Computed values

crystal, symmetry, system, experimental value, functional, remark, result
ZnMnS2, #8, -1.5% biaxial strain parallel to (010), -, PBEsol, -, unit-cell parameter a 6.390 Å; lattice constant b 3.868 Å; cell length c 6.569 Å; density 3.984 g/cm³; nearest-neighbor distance averaged over all atoms 2.291 Å; shortest Mn nearest-neighbour distance 2.282 Å
thorium titanate, #12, +1% [001] uniaxial strain, "unstrained ThTi2O6 (brannerite (monoclinic), C2/m): highest zone-centre phonon = 765 cm⁻¹ (ceramic, Raman spectroscopy)", SevenNet-l3i5 (machine-learned potential), without LO-TO splitting, top zone-centre optical mode 726 cm^-1
SnP, I4mm, -, "density = 5.68 g/cm³ (GeP type, tetragonal, high-pressure phase quenched to ambient, powder X-ray diffraction), a = 3.831, c = 5.963 Å", PBEsol, -, density 5.742 g/cm³; nearest-neighbor distance averaged over all atoms 2.615 Å; unit-cell parameter a 3.823 Å; cell length c 5.923 Å; shortest interatomic distance involving Sn 2.615 Å
CdMg3O4, #221, "+2% equibiaxial strain in (001), other strain components zero", -, PBEsol, without LO-TO splitting, top zone-centre optical mode 561 cm^-1